At the PBE level, cristobalite-type AlPO₄ (I-4, No. 82) (remark: doubtful) shows a harmonic mean of the directional hole effective masses of 3.724 mₑ and a polycrystalline Poisson's ratio ν (Hill average) of 0.093. Experiment gives AlPO4 (α-quartz type, P3121) a Poisson's ratio of 0.09 (298 K, Hill average from single-crystal constants, ultrasonic pulse). At the PBEsol level, NbAs (I41md) shows a volume of 17.3 Å³/atom. Measurements on NbAs (I41md) find a volume of 17.39 Å³/atom (diffraction). At the r²SCAN level, Cu2SnBi (P-6m2) (remark: doubtful) shows an average band velocity magnitude at EF of 8.960 10⁵ m/s. According to LDA, hafnium selenide (HfSe₂) (P4₂/nmc, No. 137) has a density of 8.312 g/cc, an average nearest-neighbor distance ⟨dNN⟩ of 2.629 Å, a cell parameter a of 4.519 Å, a lattice constant c of 6.583 Å and a mean distance between the selenium site and the 10 closest atoms of 3.081 Å. As measured, HfSe2 (P-3m1) has a density of 7.46 g/cm³. At the PBE level, Ti6BSi2 (P-62m) shows a cell parameter a of 6.788 Å, a lattice constant c of 3.315 Å, a density of 4.446 g/cc and an average nearest-neighbor distance ⟨dNN⟩ of 2.503 Å. When it is measured, a = 6.801, c = 3.338 Å (diffraction). According to SevenNet-0 (machine-learned potential), antifluorite SnMg₂ has a volume of 26.4 Å³/atom. Measurements on it find a volume of 25.80 Å³/atom (diffraction). At the r2SCAN+D3(BJ) level, hafnium zirconium tin selenide (HfZrSnSe₆) (P3m1, No. 156) shows a CBM effective mass of 0.45 mₑ. At the r²SCAN level, scandium vanadium indium carbide (ScVInC) (P-6m2, No. 187) shows a near-Fermi-level density of states (DOS, window half-width ≈ 0.2 eV) of 0.392 states/eV per atom. According to MACE-MPA-0 (machine-learned potential), barium lanthanum silver oxide (Ba₂LaAg₅O₆) (C2/m, No. 12) (remark: without LO-TO splitting) has an ω_max(Γ) of 490 cm-1. At the PBEsol level, tantalum niobium vanadium nitride (Ta₂Nb₃VN₆) (P3m1, No. 156) (+2% uniaxial deformation along [1-100]) shows a cell parameter a of 2.943 Å, a lattice constant c of 16.89 Å, a density of 10.29 g/cc, an average nearest-neighbor distance ⟨dNN⟩ of 2.183 Å, a minimum distance from N to its nearest neighbors of 2.115 Å and a d_max from N to its first coordination shell of 2.232 Å. According to MACE-MPA-0 (machine-learned potential), RbAgCuBr4 (P4/nmm) has a volume of 36.0 Å³/atom. According to PBE+D3(BJ), calcium silver arsenide (CaAgAs) (P-62m, No. 189) (ε_biax = +1.6% in the (0001) plane) has an E_strained − E_unstrained of 4.222 meV/atom and an average in-plane stress (tensile positive) of 1.972 GPa. According to PBE, magnesium cadmium telluride (MgCd₃Te₄) (P3m1, No. 156) (+1% uniaxial deformation along [11-20]) has an E_strained − E_unstrained of 0.362 meV/atom and a uniaxial stress (tension positive) of 0.360 GPa. At the PBE+U level, VK₂OF₅ (C2/c, No. 15) shows a calculated gap between occupied and unoccupied bands at the sampled k-points (may overestimate the band gap, reported as 0 below 0.1 eV) of 3.27 eV. According to GLLB-SC, Mo₃WS₃Te₅ (Pm, No. 6) (under 4 GPa) has a CBM effective mass of 0.52 mₑ. At the PBEsol level, CdHgSeTe (P222₁, No. 17) shows a volume of 31.4 Å³/atom. At the PBEsol level, the Mo-Ru compound MoRu (Amm2, No. 38) shows a near-Fermi-level density of states (DOS, window half-width ≈ 0.2 eV) of 1.106 states/eV per atom. At the vdW-DF-C09 level, NiAs-type CrTe (P6₃/mmc, No. 194) shows a magnetization M of 1.89 μB/atom. When it is measured, the saturation moment per atom is 1.2 μB. At the SCAN level, cubic PbCsBr₃ (ε_biax = +2% in the (111) plane) shows an E_strained − E_unstrained of 1.941 meV/atom and an average in-plane stress (tensile positive) of 0.412 GPa. According to MACE-MPA-0 (machine-learned potential), palladium nickel silicide (PdNi₃Si₄) (Pm, No. 6) (remark: without LO-TO splitting) has an ω_max(Γ) of 374 cm-1. According to revPBE, cubic ZrPbO₃ (optimization started from an orthorhombic Pmmm cell) has an energy relative to the Pm-3m phase of 0.00 meV/atom. According to PBEsol, a sheet of RuNiCl6 (-0.5% biaxial strain in its plane) has a conduction band minimum below the vacuum level of 5.84 eV. At the PET-OMAD-S+D3(BJ) (machine-learned potential) level, AlInPAs (R3m, No. 160) (ε_biax = -1% in the (0001) plane) shows a lowest optical phonon frequency at Γ (imaginary shown as negative) of 56.74 cm-1. According to LDA, K2Ca2AsBi (P4mm) has a volume of 34.5 Å³/atom. At the HSE06@PBE level, lanthanum lutetium oxide (LaLuO₃) (P3m1, No. 156) (shear strain of +6.75% between the [0001] and [1-100] directions) shows a calculated Eg (direct) of 6.000 eV. Measurements on LaLuO3 (Pnma) find an optical gap of 5.6 eV (at an unstated temperature, on a single crystal). According to r²SCAN, the Ta-Nb-Al compound TaNbAl₆ (C2/m, No. 12) has a near-Fermi-level density of states (DOS, window half-width ≈ 0.4 eV) of 0.134 states/eV per atom. According to GW (G0W0 from LDA), zinc oxide (ZnO) (uniaxial ε_[0001] = +1%, ε⊥ = 0) has a calculated Eg (direct) of 2.144 eV. Experimentally, unstrained ZnO (hexagonal, P63mc) has a band gap of 3.35 eV. At the PET-OMat-S (machine-learned potential) level, Zn₂Mg₂S₃Se (P1, No. 1) (Cm chemical order, 58% hetero-pairs) shows a volume of 22.5 Å³/atom. At the r²SCAN level, V12AlSn3 (Pmmm) (+2.25% biaxial strain in the (100) plane) shows a volume of 15.0 Å³/atom. At the revTPSS level, barium iron hafnium oxide (BaFe₂HfO₆) (P4/mmm, No. 123) shows a near-Fermi-level density of states (DOS, window half-width ≈ 0.2 eV) of 0.465 states/eV per atom, a spin polarization near EF of -64.75 % and a maximum spin magnetic moment on a single atom of 1.096 Bohr magnetons. At the PBEsol level, AgNaClI (P4/mmm, No. 123) shows a volume of 25.7 Å³/atom. According to r2SCAN+rVV10, ZnMgNBr (R3m, No. 160) (under 1 GPa) has a CBM effective mass of 0.18 mₑ.